Simulation summary

Calculations on MnP-type NiSi with r2SCAN yield a ρ_calc of 6.06 g/cc, an energy above the lowest-energy combination of other phases of -28 meV/atom, a cohesion energy of 5.14 eV/atom and an electronic DOS g(E_F) of 0.25 per eV per atom. In the lab, it shows a density of 5.86 g/cm³ (B31 (MnP type)).
Calculations on F6NiSn [R-3, #148] with r2SCAN+rVV10 yield a largest atom-resolved magnetic moment of 1.73 Bohr magnetons, a J_s of 0.00 T and an energy of the lowest non-ferromagnetic order relative to the ferromagnetic state of -2 meV per magnetic atom.
Calculations on Mn3Sb2Te2 [C2/m, #12] with PBE yield a magnetic moment of 0.0 Bohr magnetons per atom.
Calculations on ordered Mn2Br3.5Cl1.5 [Cm, #8] with r2SCAN+rVV10 yield a formation energy of -1.2 eV/atom.
Calculations on LiClO4 [F-43m] with r2SCAN yield a volume of 20 Å^3/atom. When LiClO4 (Pnma) is measured, the volume is 11.91 Å³/atom (173 K, diffraction).
With r2SCAN, we obtain for Bi2F2O9Rb2Se3 [Cm, #8] a bulk modulus K of 40 GPa.
With r2SCAN, we obtain for CaN2Sn [R-3m, #166] a B_0 of 158 GPa, a modulus of elasticity in shear of 103 GPa and an E-modulus of 254 GPa.
With r2SCAN, under hydrostatic pressure, we obtain for MAB phase AlB2Mn2 [Cmmm, #65] a B (hydrostatic compression) of 130 GPa.
Calculations on BaCO3 [I4_1, #80] with HSE06 yield a volume of 15 Å^3/atom. In experiments on BaCO3 (Pnma), the volume is 15.19 Å³/atom (diffraction).
Calculations on Ca2ReTcO6 [P21/c] (transition: Curie) with r2SCAN linear response, mean field yield a T_C^MFA (linear response) of 920 K.
With an optimally tuned hybrid (PBE-based), we obtain for Al2Li2S3Se [Pc, #7] a tuned short-range Fock exchange fraction α of 42.3 % and a spatial spread of the Wannier orbital on which the hybrid functional is tuned of 2.10 Å².
With r2SCAN+rVV10, we obtain for Cl6GdRb3 [P2_1/c, #14] (remark: the crystal is unstable) a reaction energy for hydrolysis to HCl of 0.13 eV per H₂O.
Calculations on C5MoTiW3 [R3m, #160] with r2SCAN yield a modulus of elasticity in shear of 245 GPa and an E-modulus of 600 GPa.
With PBE, we obtain for CoCrGaNi [F-43m, #216] a largest atom-resolved magnetic moment of 2.26 Bohr magnetons, a J_s of 0.96 T, an absolute DOS spin polarization at E_F of 66 % and an energy of the lowest non-ferromagnetic order relative to the ferromagnetic state of 34 meV per magnetic atom.
With PBE, we obtain for Ni17Y2 [R-3m, #166] a largest atom-resolved magnetic moment of 0.51 Bohr magnetons, a J_s of 0.34 T, an absolute DOS spin polarization at E_F of 68 % and an energy of the lowest non-ferromagnetic order relative to the ferromagnetic state of 17 meV per magnetic atom. In experiments on Ni17Y2 (P63/mmc), the saturation moment per atom is 0.26 μB.
With r2SCAN, we obtain for CsSe2Sm [R-3m, #166] a volume of 34 Å^3/atom.
Calculations on K3BO3 [P-1] with PBE yield a ρ_calc of 2.17 g/cc and a cohesion energy of 4.50 eV/atom.
With r2SCAN+rVV10, we obtain for GeSeTe [Pmm2, #25] a formation energy of -0.1 eV/atom.
Calculations on T-O4TaY [I4_1/a, #88] with HSE06 yield a calculated VBM–CBM gap of 6.1 eV. Measurements on O4TaY (phase not stated) find an optical gap of 5.1 eV (undoped, absorption and luminescence spectra).
With HSE06, we obtain for Cs2LiAlF6 [P-3m1] a volume of 17 Å^3/atom.
With an optimally tuned hybrid with spin-orbit coupling, we obtain for BiF6KNa2 [Pmn2_1, #31] a calculated VBM–CBM gap of 7.3 eV.
With GLLB-SC, we obtain for RbBi2IF6 [P-3m1] a calculated offset of the lowest direct bandgap above the fundamental bandgap with the GLLB-SC functional of 0.48 eV.
With HSE06, we obtain for RbKTe3 [Pmmn] a calculated VBM–CBM gap of 1.2 eV.
Calculations on Ba3Se5Ta [P6_3/mcm, #193] with r2SCAN yield a formation energy of -1.7 eV/atom.